Simulation summary

RbAuSe (Cmcm), ε_biax = +4.5% in the (001) plane, all other strains zero
functional: WC+SOC
theoretical bandgap: 1.60 eV

rutile germanium dioxide, biaxially strained by +1.5% in the (001) plane
functional: DFT-PBE
remark: doubtful
direction-averaged optical dielectric constant: 4.626
direction-averaged n(0): 2.151
measured: unstrained GeO2 (P42/mnm): electronic permittivity = 4.4 (along c); unstrained GeO2 (tetragonal, rutile, P42/mnm): refractive index = 2.05

Mg2Zn3O5 (Imm2), biaxially strained by -0.75% in the (001) plane
functional: DFT-PBEsol
longest Mg bond length in the first coordination shell: 1.969 Å
out-of-plane strain ε⊥ for the (001) orientation: 1.159 %

ZrSi2O6 (C2)
functional: DFT-PBEsol
theoretical bandgap: 5.24 eV

InGaN2 (P3m1)
functional: PET-OMAD-S (machine-learned potential)
frequency of the lowest Γ-point optical mode (negative values denote imaginary frequencies): 100.5 cm^-1

NiCuAl4 (P4/mmm)
functional: DFT-PBE
ΔHf: -0.22 eV atom⁻¹

CuBiSbCl (P3m1), in the unit cell of CuBiAsCl
functional: PBE+D3(BJ)
mean distance to the closest neighbouring atom: 2.510 Å
d_avg (Sb site to first-shell neighbours): 2.508 Å

TaSiC2 (P3m1), +1% biaxial strain in the (0001) plane
functional: PET-OMAD-S (machine-learned potential)
V/N: 12.4 Å³/atom